TiOsTl2 (F-43m) was studied in LAK, where its volume equals 20.4 Å³ per atom.
vacancy-ordered double perovskite Rb₂TiCl₆ was studied in r2SCAN, where its mean electronic relative permittivity equals 3.107, its long-wavelength refractive index (mean over directions) equals 1.763 and its birefringence (extraordinary less ordinary index) equals 0.000.
Ag₄C₂S₅O (No. 1) was studied in HSEsol (remark: doubtful), where its hole mass (harmonic mean over directions) equals 1.147 m_e.
Within PBEsol, MgYIr2Ga2 (P-3m1) is found to have a density of states within about 0.2 eV of the Fermi level of 0.298 states/eV per atom, a shear modulus (Hill average) of 58.39 GPa, a Young's modulus (Hill average) of 150.5 GPa, an elastic constant C11 of 247.6 GPa, an elastic constant C12 of 105.9 GPa and an elastic constant C13 of 74.47 GPa.
hcp Au (+0.5% [112̄0] uniaxial strain) was studied in PBEsol, where its volume equals 17.1 Å³ per atom. In experiments on unstrained Au (P63/mmc), the volume is 17.77 Å³/atom (diffraction).
Within HSE06, MgPt₆Si (No. 123) is found to have a formation energy of -0.60 eV per atom.
Within r2SCAN, Mg₄Te₃Se (No. 186) is found to have a formation energy of -1.15 eV per atom.
Within PBEsol, Zr₆AlGa₂N₃ (No. 12) is found to have a volume of 15.8 Å³ per atom.
Within r2SCAN, CdPbSb2 (I-42d) is found to have a formation energy of -0.01 eV per atom.
Within r2SCAN, RbCsAuBi (No. 40) (remark: doubtful) is found to have a hole mass (harmonic mean over directions) of 1.564 m_e.
Al₂BP₃ (No. 156) (+1% [0001] uniaxial strain) was studied in r2SCAN, where its lowest optical phonon at the zone centre (negative if imaginary) equals 102.6 cm⁻¹, its mean lattice thermal conductivity at 300 K equals 31.55 W/(m K), its lattice thermal conductivity across the c axis at 300 K equals 29.92 W/(m K), its lattice thermal conductivity along the c axis at 300 K equals 34.81 W/(m K) and its mean lattice thermal conductivity at 300 K with a single isotope of each element equals 31.68 W/(m K).
brownmillerite-type Sr₂In₂O₅ (-1% [001] uniaxial strain) was studied in r2SCAN, where its longest distance from In to its first shell of neighbours equals 2.265 Å and its mean transverse strain equals 0.289 %.
Within PBEsol, Na3Sr3P2Sb (P-62m) (remark: doubtful) is found to have a static dielectric constant of 20.4.
Within rMS-RPBEl, Pd₃PtSn₄ (No. 6) is found to have a density of states within about 0.4 eV of the Fermi level of 0.262 states/eV per atom and an energy of mixing from PdSn and PtSn in the Pnma structure of -8.182 meV/atom.
ScAlPAs (No. 160) ((112̄0) plane strained biaxially by -0.5%) was studied in r2SCAN, where its lowest optical phonon at the zone centre (negative if imaginary) equals 33.30 cm⁻¹, its mean electronic relative permittivity equals 8.127 and its long-wavelength refractive index (mean over directions) equals 2.851.
Within HSE06, In₃GaAlN₅ (No. 8) (at 4 GPa) is found to have a theoretical band gap of 1.63 eV.
Within vdW-DF3-opt2, Cs₂AgIrCl₆ (No. 225) (remark: without LO-TO splitting) is found to have a highest zone-center phonon of 320 cm⁻¹.
Within HSEsol, Pb₃WO₆ (No. 12) is found to have a volume of 15.1 Å³ per atom.
Ga₃Al₂PSb₄ (No. 160) was studied in LDA, where its volume equals 26.4 Å³ per atom.
Within HSE06+D3(BJ), HfSnS₄ (No. 164) (lattice fixed to that of HfTiS₄) is found to have a theoretical smallest direct gap of 2.308 eV.
Within PBEsol, SrCa₃S₄ (No. 65) (remark: doubtful) is found to have an electron effective mass of 0.40 electron masses.
RbKCa₂Sb₂ (No. 99) was studied in r2SCAN (remark: without LO-TO splitting), where its highest zone-center phonon equals 201 cm⁻¹.
HfZr5As8 (I-4) was studied in HSE06, where its volume equals 19.1 Å³ per atom.
Ga4AlN4As (I-4m2) (at 20 GPa) was studied in PBEsol, where its volume equals 11.7 Å³ per atom.
Within HSE06, HfZr2Pd (P4/mmm) is found to have a lowest optical phonon at the zone centre (negative if imaginary) of 89.45 cm⁻¹.
PdCu (No. 12) was studied in r2SCAN+D3(BJ), where its theoretical band gap equals 0.00 eV. When PdCu (Pm-3m) is measured, the band gap is 0 eV (metallic, no gap).
SrMgO₄ (No. 5) was studied in PET-MAD-S 1.6 (machine-learned potential), where its lowest optical phonon at the zone centre (negative if imaginary) equals 148.3 cm⁻¹, its mean lattice thermal conductivity at 300 K equals 3.683 W/(m K) and its mean lattice thermal conductivity at 300 K with a single isotope of each element equals 3.691 W/(m K).
Within HSE06, Rh₃Zn (No. 194) is found to have a volume of 13.6 Å³ per atom.
Within r2SCAN+D3(BJ)-ATM, Ge₂Sn₄SiC (No. 38) (-1.6% [100] uniaxial strain) is found to have a density of states within about 0.2 eV of the Fermi level of 0.138 states/eV per atom, an energy relative to the unstrained cell of 1.736 meV/atom and a uniaxial stress, positive in tension of -1.346 GPa.
RbInO₂ (No. 160) was studied in PBEsol, where its formation energy equals -1.58 eV per atom.
Within GLLB-SC, BaAl₂O₄ (No. 40) ((001) plane strained biaxially by +1%) is found to have a theoretical smallest direct gap of 7.654 eV. Experiment gives unstrained BaAl2O4 (P63) a band gap of 5.8 eV (approximate).
AsTe₃ (No. 123) was studied in PBEsol, where its lowest optical phonon at the zone centre (negative if imaginary) equals 44.64 cm⁻¹.